At the DFT-r2SCAN level, the rubidium samarium copper sulfide RbSm₂CuS₄ (space group No. 63) shows a volume of 24.5 A^3/atom. Experimentally, it has a volume of 24.17 Å³/atom (diffraction).
According to r2SCAN+rVV10, the rhenium telluride ReTe₂ (space group No. 2) has a volume of 26.0 A^3/atom.
At the DFT-r2SCAN level, the strontium platinum arsenide SrPt₂As₂ (space group No. 129) shows a volume of 20.0 A^3/atom.
At the r2SCAN+rVV10 level, Mg2TeS (space group P3m1) shows a volume of 27.5 A^3/atom.
According to r2SCAN+U+rVV10, the aluminum titanium chloride Al₂TiCl₈ (space group No. 15) has a volume of 25.6 A^3/atom. Experiment gives it a volume of 26.76 Å³/atom (diffraction).
According to r2SCAN+rVV10, the tin selenide Sn₂Se₃ (space group No. 164) has a volume of 26.1 A^3/atom.
According to DFT-r2SCAN, the barium tin niobium oxide Ba₆SnNb₄O₁₈ (space group No. 166) has a volume of 14.3 A^3/atom.
According to DFT-r2SCAN, Ba₂PdO₂F₂ (space group No. 139) has a volume of 17.3 A^3/atom. In the lab, it shows a volume of 17.19 Å³/atom (diffraction).
At the DFT-r2SCAN level, the sodium gallium oxide NaGaO₂ (space group No. 33) shows a volume of 13.1 A^3/atom. Measurements on it find a volume of 13.12 Å³/atom (diffraction).
According to r2SCAN+rVV10, the protactinium antimonide PaSb₂ (space group No. 129) has a volume of 27.0 A^3/atom.
At the DFT-r2SCAN level, RhP3 (space group Im-3) shows a volume of 16.2 A^3/atom.
At the r2SCAN+rVV10 level, the potassium lutetium antimonide K₃LuSb₂ (space group No. 72) shows a volume of 40.5 A^3/atom.
According to DFT-r2SCAN, BiPtSbO₆ (space group No. 163) has a volume of 13.3 A^3/atom.
According to DFT-r2SCAN, the strontium ytterbium rhodium oxide Sr₃YbRhO₆ (space group No. 167) has a volume of 14.1 A^3/atom.
According to DFT-r2SCAN, the platinum indium oxide PtIn₈O₈ (space group No. 225) has a volume of 15.9 A^3/atom.
At the DFT-r2SCAN level, the strontium calcium rhodium oxide Sr₃CaRhO₆ (space group No. 167) shows a volume of 14.2 A^3/atom.
At the r2SCAN+rVV10 level, Ba(OH)Br·2H₂O (space group No. 129) shows a volume of 12.0 A^3/atom. As measured, Ba(OH)Br·2H2O (P4/nmm) has a volume of 12.17 Å³/atom (diffraction).
At the DFT-r2SCAN level, the zirconium phosphide Zr₇P₄ (space group No. 12) shows a volume of 18.7 A^3/atom.
According to DFT-r2SCAN, the cesium protactinium fluoride Cs₂PaF₇ (space group No. 15) has a volume of 18.4 A^3/atom. Experiment gives it a volume of 18.07 Å³/atom (100 K, diffraction).
According to DFT-r2SCAN, the strontium aluminum iridium oxide Sr₆AlIr₂O₁₂ (space group No. 12) has a volume of 13.4 A^3/atom.
According to DFT-r2SCAN, Na2LiIrO4 (space group P2/m) has a volume of 10.6 A^3/atom.
According to r2SCAN+rVV10, the indium molybdenum telluride InMo₃Te₃ (space group No. 176) has a volume of 25.3 A^3/atom.
At the DFT-r2SCAN level, Sr2CuF6 (space group Pba2) shows a volume of 15.0 A^3/atom. As measured, Sr2CuF6 (Cmce) has a volume of 14.88 Å³/atom (diffraction).
According to DFT-r2SCAN, the copper chromium tin sulfide Cu₂Cr₃SnS₈ (space group No. 166) has a volume of 18.0 A^3/atom.